Simulation summary

compound & space group & system & functional & volume [Å³ per atom] & observed \\
\hline
tetragonal TiTaSb & #139 & - & r²SCAN+SOC & 19 & - \\
rhombohedral Cd$_{8}$S$_{6}$SeTe & #160 & +1% axial strain in the [0001] direction & HSE06 & 27 & - \\
TiIrCoIn & F-43m & - & HSE06 & 15 & - \\
orthorhombic RbPSe$_{3}$ & #71 & - & HSE06 & 33 & RbPSe3 (P3121): volume 29.22 Å³/atom (100 K, diffraction) \\
tetragonal KCsMg$_{2}$P$_{2}$ & #99 & - & r2SCAN & 28 & - \\
tetragonal Mg$_{3}$Sc$_{4}$Ru & #123 & - & BEEF-vdW & 22 & - \\
Mo & Im-3m & +1.6% biaxial strain in the (110) plane & r2SCAN & 16 & unstrained Mo (Im-3m): volume 15.58 Å³/atom (diffraction) \\
CaLa2HfO6 & R3 & - & r2SCAN & 15 & - \\
Ni3Sb & I4/mmm & - & vdW-DF3-opt2 & 13 & Ni3Sb (Pmmn): volume 13.02 Å³/atom (diffraction) \\
cubic HfAg$_{2}$In & #216 & - & rMS-RPBEl & 19 & - \\
LiScPtSn & F-43m & +2% biaxial strain in the (001) plane & PBEsol & 17 & - \\
HfZrTi2As2 & I4mm & at 5 GPa & PBEsol & 16 & - \\
sphalerite (ZnS) & - & -0.5% biaxial strain parallel to (111) & MS-PBEl & 20 & unstrained ZnS (F-43m): volume 19.78 Å³/atom (diffraction) \\
rhombohedral BaCu$_{4}$As$_{2}$ & #166 & - & OFR2 & 17 & volume 18.09 Å³/atom (diffraction) \\
YZrAs2 & C2/m & - & PET-MAD-S 1.6 (machine-learned potential) & 22 & - \\
tetragonal Pb$_{6}$HgTe$_{7}$ & #139 & - & PBEsol & 33 & - \\